Calculated properties

r²SCAN gives Tutton salt Tl2Mg(SeO4)2·6H2O a one-dimensional rms displacement of Tl atoms at 298 K of 0.188 angstrom, a one-dimensional rms displacement of Mg atoms at 298 K of 0.132 angstrom, a one-dimensional rms displacement of H atoms at 298 K of 0.195 angstrom, a one-dimensional rms displacement of Se atoms at 298 K of 0.140 angstrom and a one-dimensional rms displacement of O atoms at 298 K of 0.178 angstrom.

r²SCAN gives the terbium copper tin sulfide Tb3CuSnS7 (P6_3, #173) (temp. 300 K) a phonon thermal conductivity (κph) of 1.1 W m⁻¹ K⁻¹, an isotope-pure lattice thermal conductivity (LTC) of 1.1 W m⁻¹ K⁻¹, a κL at 100 nm grain size of 0.86 W m⁻¹ K⁻¹, a lattice thermal diffusivity (D_lat) of 0.62 mm²/s, a volumetric heat capacity at constant volume of 1.77 MJ/(m³ K) and a heat-capacity-weighted phonon–phonon linewidth in per cent of frequency of 2.2.

r²SCAN predicts that the strontium manganese nitride Sr6MnN5 (P6_3/mcm, #193) (temp. 600 K) has a phonon frequency below which 50% of the heat is carried of 46 1/cm and a phonon frequency below which 90% of the heat is carried of 146 1/cm.

r²SCAN+U gives Na4FePtO6 (C2) (at 600 K) a heat-carrier mean free path (median) of 11 nm, a median group velocity of heat-carrying phonons of 3.1 km s⁻¹ and a median relaxation time τ of the heat carriers of 3.3 ps.

r²SCAN gives A-type Y2O3 (P-3m1, #164) (remark: without LO-TO splitting) a top zone-centre optical mode of 503 1/cm. When Y2O3 (Ia-3) is measured, the highest zone-centre phonon is 592 cm⁻¹ (powder, Raman).

r²SCAN+U predicts that FeVSbO6 (P42nm) has an E_above_hull of 0.0 meV per atom, a ρ of 5.63 g/cm3 and a formation energy per atom including spin-orbit coupling of -1.952 eV atom⁻¹.

r²SCAN + SOC gives hole-type charge carriers in strontium indium phosphide Sr3InP3 (Pnma, #62) (remark: The undoped crystal's own electrons and holes change the coefficient by 10 μV/K or more up to 10¹⁸ per cm³ at 900 K, and the second set's often at heavier doping and lower temperature too. Those values hang on the gap, and on giving electrons and holes the same relaxation time. r2SCAN usually makes a gap too narrow. HSE06 gives these bands a gap of 1.42 eV) a Seebeck coefficient S at T = 900 K and doping concentration 1e+18 cm⁻³ of 594 uV/K, a Seebeck coefficient S at T = 900 K and doping concentration 1e+19 cm⁻³ of 471 uV/K, a Seebeck coefficient S at T = 900 K and doping concentration 1e+20 cm⁻³ of 282 uV/K and a Seebeck coefficient S at T = 900 K and doping concentration 1e+21 cm⁻³ of 138 uV/K.

r²SCAN gives SrAsO3 (P1) (remark: signs depend on the cell's orientation) an e21 component of the piezoelectric stress tensor of -0.05 C m⁻², an e22 component of the piezoelectric stress tensor of 0.41 C m⁻², an e23 component of the piezoelectric stress tensor of -0.23 C m⁻², an e24 component of the piezoelectric stress tensor of -0.06 C m⁻², an e25 component of the piezoelectric stress tensor of 0.05 C m⁻² and an e26 component of the piezoelectric stress tensor of 0.03 C m⁻².